Calculated properties

Compound & Space group & expt. & Method & Mean atomic volume [A^3/atom] \\
\hline
ruthenium disulphide & Pnnm, No. 58 & RuS2 (Pa-3): volume = 14.72 Å³/atom (diffraction) & r2SCAN+rVV10 & 15 \\
Al3C2N & P-6m2 & - & r2SCAN meta-GGA & 11 \\
InScBa$_2$Se$_5$ & Cmc2$_1$, No. 36 & - & r2SCAN meta-GGA & 29 \\
Au$_5$Fe$_2$As$_3$ & P2$_1$/c, No. 14 & - & r2SCAN+rVV10 & 16 \\
Cu2MoO6 & C2/m & - & r2SCAN+rVV10 & 13 \\
RhCu$_2$O$_2$F & P$\bar{1}$, No. 2 & - & r2SCAN meta-GGA & 12 \\
SnFe$_9$ & C2/m, No. 12 & - & r2SCAN meta-GGA & 13 \\
Cr$_3$KO$_8$ & C2/m, No. 12 & volume = 14.85 Å³/atom (diffraction) & r2SCAN+U & 15 \\
Cu3BO3 & C2/m & - & r2SCAN+rVV10 & 13 \\
Zn$_2$GeO$_3$ & P$\bar{1}$, No. 2 & - & r2SCAN meta-GGA & 14 \\
manganese monoboride & I4$_1$/amd, No. 141 & MnB (Pnma): volume = 8.59 Å³/atom (300 K, diffraction) & r2SCAN meta-GGA & 8 \\
HfAlLaCaO$_6$ & P2$_1$, No. 4 & - & r2SCAN meta-GGA & 12 \\